Calculated properties

At the DFT (PBEsol) level, SnHf2O6 (space group P-3m1) (P = 7.5 GPa) shows a volume of 10.4 Å³ per atom.
At the r2SCAN+rVV10 level, pre-perovskite PbTiO3 (space group I4/m) shows an electron effective mass m* of 1.11 m0.
At the DFT (PBEsol) level, PbB2GeO6 (space group R-3) (at the lattice parameters of PbB2SnO6) shows a ⟨dNN⟩ of 1.582 angstrom and an average of the 6 shortest interatomic distances from the Ge site of 1.944 angstrom.
According to DFT (PBE), Hf2MoWSi8 (space group C222) has a heat of formation of -0.40 eV/atom.
According to WC, Mn2MgO4 (space group Fddd) has an electron effective mass m* of 0.98 m0.
According to DFT (LDA), Sr2PbTiO6 (space group I4/m) has an electron effective mass m* of 0.40 m0.
At the DFT (PBEsol) level, ordered W0.5Mo0.5N (space group P-6m2) (+2.4% biaxial (0001) strain at constant perpendicular cell length) shows a calculated Eg of 0.00 eV.
According to DFT (PBEsol), hexagonal YPdAl (space group P-62m) has a ρ of 6.344 g cm⁻³, a ⟨dNN⟩ of 2.750 angstrom, a lattice constant a of 7.256 angstrom, a lattice constant c of 3.828 angstrom and an average first-shell bond length around the Pd site of 2.804 angstrom. In experiments on it, a = 7.22, c = 3.943 Å (300 K, X-ray powder diffraction).
At the DFT (PBE) level, body-centered cubic Tl shows a lattice constant a of 3.974 angstrom, a ρ of 10.81 g cm⁻³ and a ⟨dNN⟩ of 3.442 angstrom. Experimentally, Tl (Im-3m) has a = 3.88 Å (β, bcc) and a density of 11.75 g/cm³ (β, bcc, high-temperature phase, actual measurement temperature unclear).
According to DFT (r2SCAN), NiAs-type SnPt (space group P6_3/mmc) (under uniaxial strain of +1% in the [11-20] direction) has a DOS at the Fermi level of 0.358 states/eV per atom and a mean Fermi speed of 10.12 10⁵ m/s.
According to DFT (PBE), Pd5Ca (space group P6/mmm) has a volume of 18.4 Å³ per atom. Experiment gives Pd5Ca (P6/mmm) a volume of 16.15 Å³/atom (diffraction).
According to DFT (PBE), GaAuTe2 (space group P4/nmm) (remark: doubtful) has a density of states within about 0.2 eV of the Fermi energy of 0.376 states/eV per atom.
According to DFT (PBEsol), NaGaSeTe (space group P4mm) (remark: doubtful) has a density of states within about 0.2 eV of the Fermi energy of 0.389 states/eV per atom.
According to GFN1-xTB (tight binding), W4S7Te (space group P3m1) (-1.5% uniaxial strain along [11-20]) (remark: doubtful) has an electron effective mass m* of 0.88 m0.
According to MACE-MPA-0 (machine-learned potential), orthorhombic PtSi (space group Pnma) (+0.5% uniaxial strain along [100]) has an E(ε) − E(0) of 0.225 meV atom⁻¹ and a σ_uniaxial (tensile > 0) of 0.933 GPa.
At the GFN1-xTB (tight binding) level, α-Si3N4 (space group P31c) (+0.5% (11-20) biaxial strain) (remark: doubtful) shows a hole effective mass mh* harmonically averaged over directions of 2.502 m0.
At the DFT (r2SCAN) level, MgBaGe (space group F-43m) (remark: without LO-TO splitting) shows a top zone-centre optical mode of 167 cm^-1.
At the DFT (PBEsol) level, Al2GaIn4P7 (space group R3m) (P = 0.5 GPa) shows a volume of 23.0 Å³ per atom.
According to DFT (LDA), ReSSe (space group P6_3mc) (P = 2 GPa) has a density of states within about 0.2 eV of the Fermi energy of 0.700 states/eV per atom.
According to GFN1-xTB (tight binding), zincblende InP (space group F-43m) (+1.5% (001) biaxial strain) has a lowest Γ-point phonon frequency excluding acoustic modes (imaginary reported as negative) of 325.0 cm^-1.
According to PET-OMat-S (machine-learned potential), Li2Mn3VO8 (space group C2/m) has a modulus of rigidity (Hill average) of 54.34 GPa, a Young's modulus E in the Hill approximation of 140.2 GPa, a Poisson's ratio νH in the Hill approximation of 0.290, a speed of sound (longitudinal, polycrystalline) of 6.808 km/s, a polycrystalline transverse sound velocity of 3.703 km/s and a Debye temperature from elastic constants of 558.1 K.
At the DFT (PBEsol) level, AuBr (space group F-43m) (remark: doubtful: the cell is unstable against strain in DFT) shows a C11 of 46.84 GPa, a C12 of 46.41 GPa and a C44 of -161.0 GPa.
At the hybrid DFT (HSE06) level, PbSiO3 (space group Pm-3m) (shear strain of +2.25% between the [001] and [110] directions) shows a calculated direct gap Eg,dir of 4.284 eV.
At the DFT (PBEsol) level, CuCsO2 (space group Cmcm) (-1.5% (001) biaxial strain) (remark: without LO-TO splitting) shows a top zone-centre optical mode of 659 cm^-1.